Within PBEsol, Ba2ZrSnO6 (P4/mmm) (+3% uniaxial strain along [001]) is found to have a frequency of the lowest Γ-point optical mode (negative values denote imaginary frequencies) of 80.62 1/cm, a mean high-frequency relative permittivity of 4.814, a static refractive index n(0) averaged over directions of 2.194 and an extraordinary minus ordinary refractive index of 0.008.
V2S5 (I4/mmm) (at 1.5 GPa) was studied in r2SCAN, where its near-Fermi-level density of states (DOS, window half-width ≈ 0.2 eV) equals 0.609 states/eV per atom.
ZrAu2 (I4/mmm) was studied in PBE (remark: doubtful: it includes the strain energy of another functional's geometry), where its ΔHf equals -0.54 eV per atom.
Within vdW-DF-cx, ZnSiN2 (P3m1) is found to have an average volume per atom of 10.6 Å³ per atom.
Within RPBE, CrCuO2 (C2/m) (at 10 GPa) is found to have a maximum local spin moment of 2.578 μ_B. When CrCuO2 (R-3m) is measured, the ordered moment is 2.8 μB (for Cr, give or take 0.2, the largest moment of an elliptical helix, at 5 K, by neutron diffraction, on a single crystal).
TaScP2 (P3m1) was studied in PBEsol, where its near-Fermi-level density of states (DOS, window half-width ≈ 0.4 eV) equals 0.329 states/eV per atom and its total energy minus that of the P-6m2 configuration in which 30% of pairs are unlike equals 13.65 meV per atom.
TiHfB2 (Pmn21) was studied in PBEsol, where its lattice parameter a equals 3.123 Å, its lattice parameter b equals 6.268 Å, its unit cell dimension c equals 4.730 Å, its theoretical density equals 8.896 g/cc and its mean nearest-neighbour (NN) spacing equals 2.121 Å.
Within SevenNet-0+D3(BJ) (machine-learned potential), Hf2PbSnO6 (Amm2) (remark: without LO-TO splitting) is found to have a maximum zone-center phonon frequency (no LO-TO splitting) of 704 1/cm.
Within SevenNet-0 (machine-learned potential), BiHfBaNaO6 (P42/mmc) is found to have a ΔHf of -2.26 eV per atom.
L12 Zn3Ti was studied in LAK, where its near-Fermi-level density of states (DOS, window half-width ≈ 0.2 eV) equals 0.743 states/eV per atom and its average vF equals 3.866 10⁵ m/s.
MgNa4Te2Cl2 (I4/mmm) was studied in HSE06@PBE, where its computed Eg (direct) equals 2.111 eV.
Within PBEsol+D3, BaI2 (Pnma) is found to have an average volume per atom of 40.1 Å³ per atom. Experimentally, it has a volume of 42.18 Å³/atom (diffraction).
Within PBEsol, AlGaN2 (P3m1) is found to have a theoretical density of 4.741 g/cc, a mean nearest-neighbour (NN) spacing of 1.909 Å, a lattice parameter a of 3.146 Å, a unit cell dimension c of 5.096 Å and a mean Al-site bond distance (CN = 4) of 1.904 Å.
Sc2GaN3 (P-3m1) (-0.75% biaxial strain in the (0001) plane) was studied in MACE-MPA-0 (machine-learned potential), where its average volume per atom equals 10.7 Å³ per atom.
An atomically thin sheet of WVS2Se2 (lattice fixed to that of NbWS2Se2) was studied in PBE, where its electron work function equals 5.57 eV.
Within WC, SnPbO3 (P4mm) is found to have an average volume per atom of 14.1 Å³ per atom. When SnPbO3 (Fd-3m) is measured, the volume is 15.39 Å³/atom (diffraction).
LaYCr2O6 (R3) was studied in PBEsol, where its maximum local spin moment equals 2.419 μ_B and its directional harmonic mean hole mass ⟨1/mh*⟩⁻¹ equals 5.035 mₑ.
Within PBE, InV4Sr3 (I4/mcm) is found to have a maximum local spin moment of 0.000 μ_B.
Within optB88-vdW, GeSiS2Se2 (P1) (P1-ordered, unlike-pair fraction 58%) is found to have an electron band mass of 0.50 mₑ.
MnP-type SnPd ((010) biaxial strain, ε = +0.5%) was studied in MACE-MPA-0 (machine-learned potential), where its average volume per atom equals 20.0 Å³ per atom. In the lab, unstrained SnPd (Pnma) shows a volume of 18.74 Å³/atom (diffraction).
Ge4SSe3 (Pmc21) was studied in HSE06@PBE, where its computed Eg (direct) equals 1.496 eV.
CdHgS2 (P3m1) (+2% uniaxial strain along [0001], other dimensions held) was studied in PET-MAD-S 1.6 (machine-learned potential), where its strain energy per atom equals 2.731 meV per atom and its uniaxial tensile stress (negative in compression) equals 1.706 GPa.
Ga2TeSe (R3m) ((0001) biaxial strain, ε∥ = -2.25%, ε⊥ = 0) was studied in HSE06@PBE, where its computed energy gap equals 0.94 eV. When GaTe0.5Se0.5 (alloy, monoclinic, C2/m) is measured, the band gap is 1.8 eV (nanostructure, photoluminescence).
Fe2Ti4CN (P-3m1) was studied in PBEsol, where its net spin moment equals 0.16 μB/atom.
Within PBEsol, an atomically thin sheet of Pb2SSe (both in-plane lattice constants changed by +1%) is found to have an E_vac − E_CBM of 3.08 eV.
Within r2SCAN, Zn2RbBO3F2 (R32) is found to have an electron band mass of 0.53 mₑ.
2H-AlN was studied in GW (G0W0@PBE), where its computed Eg (direct) equals 5.796 eV. When AlN (P63mc) is measured, the band gap is 6.2 eV (wurtzite, 298 K).
body-centered cubic Ti was studied in MEAM (force field), where its average volume per atom equals 17.6 Å³ per atom. Experiment gives Ti (Im-3m) a volume of 17.68 Å³/atom (298 K, diffraction).
Within PBE, WMo7N8 (P-6m2) (+1% uniaxial strain along [0001]) is found to have a computed energy gap of 0.00 eV.
NbHfSi2 (R-3m) was studied in PBE (remark: doubtful: it includes the strain energy of another functional's geometry), where its ΔHf equals -0.39 eV per atom.
HfWO5 (I4mm) was studied in PBE, where its frequency of the lowest Γ-point optical mode (negative values denote imaginary frequencies) equals -165.1 1/cm.
Within LDA (VWN), ThC (Fm-3m) (lattice fixed to that of ThN) is found to have a near-Fermi-level density of states (DOS, window half-width ≈ 0.2 eV) of 0.603 states/eV per atom and an average vF of 5.298 10⁵ m/s.